First-principles data

When monoclinic Ge3NbNi4 (Pm) is calculated with PBE, the average volume per atom is 13.8 Å³/atom. When hexagonal BaMnS3 (P6_3/mmc) is calculated with LDA, the net magnetic moment μ is 0.58 μ_B/atom. When hexagonal CNNbV (P-6m2) is calculated with PET-MAD-S 1.6 (machine-learned potential), the lowest zone-centre optic mode frequency (negative when imaginary) is 192.6 cm⁻¹. We ran LDA on cubic O8SnZn6 (Fm-3m) and found that its lowest zone-centre optic mode frequency (negative when imaginary) is 62.04 cm⁻¹. When stishovite (O2Si) (P4_2/mnm) is calculated with PBE, the mass density is 4.152 g/cc, the average nearest-neighbor distance is 1.772 Å, the length of lattice vector a is 4.227 Å, the cell parameter along the c axis is 2.689 Å and the average distance from the Si site to its 6 nearest neighbors is 1.793 Å. In the lab, it shows a density of 4.29 g/cm³ (stishovite (rutile structure), 298 K) and a = 4.178 Å (stishovite, 296 K, X-ray diffraction). We ran GW (G₀W₀@PBE) on fluorite-type F2Mg and found that its calculated bandgap energy is 10.29 eV. When F2Mg (P42/mnm) is measured, the band gap is 12.2 eV. When CsCl-type TlY is calculated with r2SCAN, the calculated bandgap energy is 0.00 eV. We ran GLLB-SC on Zr3SiO8 (P-43m) (+1.2% uniaxial strain along [110]) and found that its electron effective mass is 2.94 m₀. When rock-salt NdS (-1% biaxial strain in the (001) plane) is calculated with PET-OMat-S (machine-learned potential), the average volume per atom is 23.4 Å³/atom. Measurements on unstrained NdS (Fm-3m) find a volume of 22.92 Å³/atom (diffraction). We ran PBE+D4 on a 2D slab of InTe and found that its average in-plane Young's modulus Y_2D is 44.17 N/m. We ran MACE-MPA-0 (machine-learned potential) on NiIr (Imma) and found that its average volume per atom is 13.0 Å³/atom. We ran LDA on monoclinic Cl4Zr (P2/c) (+1.2% biaxial strain in the (010) plane) and found that its calculated bandgap energy is 3.44 eV.